Simulation summary

Task: estimate the vdW-DF-cx result for NiSe₂ (P3̄m1) (biaxially strained by -2.4% in the (0001) plane).
Answer: lowest zone-centre optic mode frequency (negative when imaginary) 129.7 cm-1

Q: What does r2SCAN meta-GGA give for CsLiSnBr₄Cl₂ (C2)?
A: The calculated band gap Eg is 2.63 eV.

Task: estimate the GGA-PBEsol result for L12 Ni₃In (uniaxially strained by +1% along [110]).
Answer: atomic volume 12.5 Å3/atom

Q: What does r2SCAN+SOC give for BeAg₂SnTe₄ (I4̄) (remark: doubtful: it includes the strain energy of another functional's geometry)?
A: The formation energy from the elements is -0.24 eV atom⁻¹.

Task: estimate the HSE06 hybrid DFT result for bct Si (I4/mmm) (at a pressure of 4 GPa).
Answer: volumetric change -3.998 %

Task: estimate the HSE06 hybrid DFT result for InSb (P2₁/m) (remark: doubtful).
Answer: electronic density of states near the Fermi level (within about 0.2 eV) 0.421 states/eV per atom

Task: estimate the PET-OMat-S (machine-learned potential) result for Hf2AlC (R-3m).
Answer: polycrystalline shear modulus in the Voigt-Reuss-Hill approximation 85.72 GPa, Hill-averaged Young's modulus 211.4 GPa, elastic constant C11 279.6 GPa, elastic constant C12 59.95 GPa, elastic constant C13 65.66 GPa and elastic constant C33 247.9 GPa

Q: What does GGA-PBEsol give for ordered MgP₀.₅As₁.₅ (Cmc2₁)?
A: The formation energy from the elements is -0.19 eV atom⁻¹.

Task: estimate the r2SCAN+SOC result for ZrTi₂AlIn₂ (I4/mmm).
Answer: electronic density of states near the Fermi level (within about 0.4 eV) 0.727 states/eV per atom

Q: What does GGA-PBEsol give for Al₄N₃Sb (P3m1) (at a pressure of 3 GPa)?
A: The atomic volume is 13.6 Å3/atom.

Task: estimate the GGA-PBEsol result for ZnAlPSe (R3m).
Answer: hole effective mass (harmonic mean over directions) 0.296 mₑ, polycrystalline shear modulus in the Voigt-Reuss-Hill approximation 37.37 GPa, Hill-averaged Young's modulus 96.27 GPa, elastic constant C11 133.4 GPa and elastic constant C12 50.79 GPa

Q: What does SevenNet-l3i5 (machine-learned potential) give for BiInO₃ (Pna2₁)?
A: The atomic volume is 14.6 Å3/atom.
Experimentally, BiInO3 (Pna21) has a volume of 13.99 Å³/atom (diffraction).

Q: What does HSE06 hybrid DFT give for NaYIn₂Br₆ (R3)?
A: The calculated min. direct gap is 4.230 eV.

Q: What does r2SCAN meta-GGA give for SrMgZn₂F₈ (Cmmm) (biaxially strained by +2.4% in the (001) plane, cell otherwise fixed)?
A: The energy relative to the unstrained structure is 8.780 meV per atom and the average in-plane stress (tensile positive) is 4.213 GPa.

Q: What does rSCAN give for Ta2ZrWC2 (P3m1) (on the lattice of Ta2NbWC2)?
A: The electronic density of states near the Fermi level (within about 0.2 eV) is 0.214 states/eV per atom.

Task: estimate the HSE06 hybrid DFT result for InGa₆P₄Sb₃ (Cm).
Answer: calculated band gap Eg 0.73 eV

Task: estimate the HSE06 hybrid DFT result for HfRe (Pm3̄m).
Answer: calculated band gap Eg 0.00 eV

Task: estimate the GGA-PBEsol result for NbIr₂ (I4₁/amd).
Answer: electronic density of states near the Fermi level (within about 0.4 eV) 1.179 states/eV per atom and highest Γ-point phonon frequency of the simulation cell 293.0 cm-1

Q: What does GGA-PBEsol give for Sc₄Au₆CuAg (I4mm)?
A: The lowest zone-centre optic mode frequency (negative when imaginary) is 44.80 cm-1.

Q: What does GGA-PBEsol give for CdZn₃Se₃Te (Pmm2) (remark: doubtful)?
A: The average ε∞ is 8.157 and the polarization-averaged long-wavelength refractive index is 2.856.

Q: What does r2SCAN meta-GGA give for Ba4GeS5 (I4) (at 2 GPa)?
A: The calculated band gap Eg is 2.38 eV.

Q: What does GGA-PBEsol give for La₆N₂O₂SeS₃ (Cm)?
A: The εs is 18.4.

Task: estimate the GGA-PBEsol result for In2AlPSb2 (Cm) (at 4 GPa).
Answer: lowest zone-centre optic mode frequency (negative when imaginary) 37.76 cm-1

Task: estimate the DD-r2SCANH result for NbIrSn (F-43m).
Answer: calculated band gap Eg 1.09 eV

Q: What does r2SCAN meta-GGA give for Ti₂Pt₂GeSi (R3m)?
A: The lowest zone-centre optic mode frequency (negative when imaginary) is 91.72 cm-1, the average lattice thermal conductivity at 300 K is 22.69 W/(m·K), the κph(300 K) perpendicular to the c axis is 22.86 W/(m·K), the c-axis phonon thermal conductivity κph at T = 300 K is 22.36 W/(m·K) and the isotopically pure lattice thermal conductivity κ_pure at 300 K, averaged over x, y and z is 23.23 W/(m·K).

Task: estimate the PBEsol+D3(BJ) result for InGa2AlP4 (P-42m).
Answer: atomic volume 20.8 Å3/atom

Q: What does PET-MAD-S 1.6 (machine-learned potential) give for BaCdAsH (P4/nmm)?
A: The atomic volume is 23.3 Å3/atom.

Q: What does r2SCAN meta-GGA give for Ba₂Cu₃O₅ (Cmmm) (remark: without LO-TO splitting)?
A: The highest Γ-point phonon frequency is 569 cm-1.

Q: What does r2SCAN meta-GGA give for rhombohedral Ca₃SiO₅ (uniaxially strained by -0.5% along [0001]) (remark: without LO-TO splitting)?
A: The highest Γ-point phonon frequency is 976 cm-1.

Task: estimate the HSE06 hybrid DFT result for Mg₃Zn₃SiO₈ (C2/m).
Answer: atomic volume 9.8 Å3/atom

Q: What does r2SCAN meta-GGA give for SiGeO4 (Cc)?
A: The highest Γ-point phonon frequency of the simulation cell is 1119 cm-1 and the ΔH_mix relative to GeO₂ (Ama2) and SiO₂ (Ama2) is 11.21 meV per atom.

Task: estimate the GGA-PBEsol result for CdIn₂SnAs₄ (I4̄2m).
Answer: calculated band gap Eg 0.00 eV